r²SCAN predicts that InAlPAs (P3m1) has a crystallographic density Dx of 4.253 g cm⁻³, an average nearest-neighbour interatomic distance of 2.477 Å, a cell length a of 4.068 Å, a lattice parameter c of 6.748 Å and an As-site bond length averaged over the 4 nearest neighbours of 2.541 Å.

r²SCAN predicts that trigonal Ni3In2 (P-3m1) has a K0 of 128 GPa.

SCAN+rVV10 predicts that trigonal ordered ZrS1.5Se0.25Te0.25 (P3m1) has a ΔHf of -1.69 eV per atom.

GLLB-SC gives trigonal CsZnCoH6 (P312) (at 3 GPa) a theoretical Eg of 3.29 eV.

PBE0 predicts that tetragonal magnesium fluorozirconate (P4/mmm) (+1.6% biaxial strain in the (001) plane) has an average volume per atom of 17.3 Å³/atom.

DD-r²SCANH predicts that triclinic C24H12B2N4S4 (P-1) (at 0.5 GPa) (remark: doubtful: the k-mesh, or the interpolation on it, may be too coarse) has a theoretical Eg of 1.49 eV.

GGA-PBEsol gives cubic PdFe (Pm-3m) (remark: not the ground state) a maximum local spin moment of 2.991 Bohr magnetons. Experiment gives PdFe (P4/mmm) an ordered moment of 3.01 μB (for Fe, extrapolated from room temperature to 0 K, by neutron diffraction).

MACE-MPA-0 (machine-learned potential) predicts that trigonal ordered Al0.875In0.125P (P-3m1) has an average volume per atom of 16.9 Å³/atom.

GGA-PBEsol gives chalcopyrite zinc tin antimonide (+0.8% uniaxial strain along [110]) an energy relative to the unstrained structure of 0.382 meV per atom and a uniaxial stress (+ tensile, − compressive) of 0.507 GPa.

r²SCAN+rVV10 gives triclinic CuFeBr2I2 (P1) an average volume per atom of 31.2 Å³/atom.

PET-OMat-S (machine-learned potential) gives hexagonal Na3Sr3Sb2Bi (P-62m) a K0 of 27 GPa.

GGA-PBEsol gives tetragonal Al3N2As (I-4m2) an average DOS within approximately ±0.2 eV of the Fermi level of 0.107 states/eV per atom.

HSE predicts that VMo2C2 (R-3m) has a theoretical Eg of 0.00 eV.

r²SCAN0 predicts that rhombohedral BiSc3O6 (R-3) has a strong-absorption onset (α = 10 μm⁻¹) of 5.825 eV, a reflectivity at 589 nm of 12.16 %, a RI at 589 nm of 2.071, an imaginary part of the refractive index at 589 nm of 0.000, a RI at 193 nm of 2.852 and an imaginary part of the refractive index at 193 nm of 0.520.

r²SCAN gives HfCuIr2Co2Al2 (P-4m2) (-3% biaxial strain in the (001) plane) an average volume per atom of 13.1 Å³/atom.

GGA-PBEsol gives tetragonal Fe2NiPd (P4/mmm) an average volume per atom of 12.0 Å³/atom.